| Formula | Space group | Case | Method | Cell volume per atom [Å3/atom] | experiment |
|---|---|---|---|---|---|
| monoclinic HfNb3Si2Ge2 | Pm | - | rev-vdW-DF2 | 17 | - |
| tetragonal Ru5Pt4 | I4/mmm | +1% uniaxial strain parallel to [110] | r²SCAN | 14 | - |
| orthorhombic calcium scandate (CaSc2O4) | Pnma | - | PET-MAD-S 1.6 (machine-learned potential) | 12 | volume = 11.80 Å³/atom (diffraction) |
| rhombohedral KRhSe2 | R-3m | +1% uniaxial strain parallel to [0001] | GGA-PBEsol | 22 | - |
| Ta2Ti2WRu3 | P4mm | - | rMS-RPBEl | 15 | - |
| face-centered cubic argon | - | - | rVV10 | 35 | - |
| HgLi2AcBi2 | P-3m1 | - | r²SCAN | 27 | - |
| BaHfSe3 | I4/mcm | - | PET-MAD-S 1.6 (machine-learned potential) | 28 | - |
| trigonal sodium hexafluoroiridate(IV) (Na2IrF6) | P-31m | 5 GPa | HSE | 12 | - |
| Ag4Sn | C2/m | +3.6% biaxial strain in the (100) plane | GGA-PBEsol | 18 | - |
| Sr3WO6 | C2/m | -1% biaxial strain in the (010) plane | r²SCAN | 15 | - |
| tetragonal Ti6InGaN2 | P4/mmm | - | PET-OMAD-S (machine-learned potential) | 14 | - |
| CdGa2AsPO7 | R3 | - | HSE | 15 | - |
| ScZr5 | Cm | at 1 GPa | HSE | 23 | - |
| orthorhombic carbon disulfide (CS2) | Cmce | 0.5 GPa | SCAN+rVV10 | 24 | - |
| tetragonal Fe2Co5Ni | I4/mmm | -3% uniaxial strain parallel to [001] | BEEF-vdW | 11 | - |
| Co | Fm-3m | - | PET-OMat-S (machine-learned potential) | 11 | volume = 11.17 Å³/atom (diffraction) |
| rhombohedral Sr2SiGeH12 | R-3m | biaxially strained by +2.4% in the (0001) plane | r²SCAN | 10 | - |
| tetragonal MgHf3N4 | I4/mmm | +2.25% uniaxial strain parallel to [001] | GGA-PBEsol | 11 | - |
| Cu2CdGeSe2Te2 | C2 | -0.8% biaxial strain in the (010) plane | GAM | 28 | - |
| Mg2GeSe4 | Fd-3m | - | r²SCAN | 23 | - |
| orthorhombic Rb6O2ClBr | Cmmm | - | r²SCAN | 32 | - |
| rhombohedral Mg4Ge3Se5Te2 | R3m | - | SevenNet-l3i5 (machine-learned potential) | 23 | - |
| trigonal PdAg2Cu3Sn6 | P3m1 | - | AM05 | 20 | - |
| cubic IrRhZnGa | F-43m | - | r²SCAN | 14 | - |
| trigonal TiCo2PdSi5 | P3m1 | - | r²SCAN | 14 | - |
| Ca3Ga4Si2 | C2/m | -1% uniaxial strain along [100] | PET-MAD-S 1.6 (machine-learned potential) | 22 | - |
| orthorhombic Zr6MnAu | Fmmm | - | MACE-MPA-0 (machine-learned potential) | 21 | - |
| monoclinic HfSn4S8Se2 | C2/m | - | PET-OMat-S+D3(BJ) (machine-learned potential) | 23 | - |
| hexagonal copper silver selenide (AgCuSe) | P6_3/mmc | - | LDA | 16 | AgCuSe (Pmmn): volume = 17.57 Å³/atom (diffraction) |
| trigonal Ga4Al4TeSe7 | P3m1 | biaxially strained by -1.5% in the (0001) plane | PET-MAD-S 1.6+D3(BJ) (machine-learned potential) | 25 | - |
| hexagonal Mn3Pb | P6_3/mmc | 2 GPa | HSE | 19 | - |